First-principles data

compound; space group; system; theory; remark; net magnetic moment [μB per atom]; observed
Co2Pd; I4/mcm; -; LDA; -; 1.30; -
V3Sn2O9; Cc; -; PBE+U; -; 0.07; -
FeCoNi; P3m1; +1.5% biaxial strain in the (0001) plane; r²SCAN; -; 1.79; unstrained Fe0.3333Co0.3333Ni0.3333 (alloy, Fm-3m): saturation moment per atom = 1.7 μB (5 K, SQUID magnetometry)
AgLiMn2O4; Pmm2; on the lattice of NaLiMn2O4; PBE; -; 1.00; -
CrNbS4; Cmmm; -; PBEsol; -; 0.41; -
B2 CoAl; Pm-3m; on the lattice of CoFe; r²SCAN; -; 0.06; -
Li2NbOsO6; R3; -; r²SCAN; -; 0.30; -
HfMn6Sn4Ge2; P6/mmm; -; SCAN; -; 1.09; -
MgMnO2; P4/mmm; -; PBEsol; not the ground state; 0.79; -
tetrataenite (NiFe); -; at 6 GPa; PBE; -; 1.60; Fe0.5Ni0.5 (alloy, Fm-3m) at ambient pressure: saturation moment per atom = 1.56 μB (single crystal, 300 K, disordered, volume magnetization)
Nb3VN4; Pm-3m; -; WC; -; 0.12; -
Mg2CdV2O8; P21/c; -; PBE+U; -; 0.00; -
Mn5SbO12; C2/m; +2.4% biaxial strain in the (001) plane; LDA+U; -; 0.89; -
SnVS4; P-6m2; -; LDA; -; 0.00; -
Fe2B; I4/mcm; -; LDA; doubtful; 0.72; saturation moment per atom = 1.27 μB (extrapolated to 0 K)
VTaO4; R-3m; -; PBE; -; 0.33; -